DFT results

Calculations on AsOF in P41212 with WC yield a calculated band gap of 2.25 eV.
With WC, we obtain for tetragonal intermetallic Sc5PdAl4 in P4/mmm (remark: doubtful) a density of states within about 0.2 eV of the Fermi level of 0.406 states/eV per atom.
Calculations on C8H22N2O20 in P-1 (at 4.5 GPa) with CHGNet 0.3.0+D3(BJ) (machine-learned potential) yield a volume of 7.3 Å³/atom. As measured, C8H22N2O20 (P-1) at ambient pressure has a volume of 8.80 Å³/atom (100 K, diffraction).
Calculations on triclinic C8H8O2Te2 in P-1 ((001) in-plane biaxial strain of +1%) with rVV10 yield a density of states within about 0.4 eV of the Fermi level of 0.096 states/eV per atom, an energy relative to the unstrained cell of 0.165 meV/atom and a mean in-plane stress, positive in tension of 0.280 GPa.